Calculated properties

Compound & Space group & Case & Functional & Result & measured \\
\hline
HfTiSiGe & Pmm2 & - & PBEsol & density of electronic states g(E) within roughly 0.2 eV on either side of the Fermi level 0.519 states/eV per atom & - \\
ordered MoS$_{0.25}$Se$_{1.75}$ & Pm, monoclinic & +3% biaxial strain in the (001) plane, other dimensions held & LDA & calculated bandgap 0.4 eV & - \\
Li3Co4O4F3 & I4/mmm & +2% biaxial strain in the (001) plane & PBE & volume 9 Å³/atom & - \\
ordered Mg$_{0.25}$Zn$_{0.75}$O & Cc, monoclinic & - & HSE06 & calculated bandgap 3.1 eV & Mg0.25Zn0.75O (alloy, wurtzite, P63mc): band gap 3.8 eV (film, 300 K, optical absorption) \\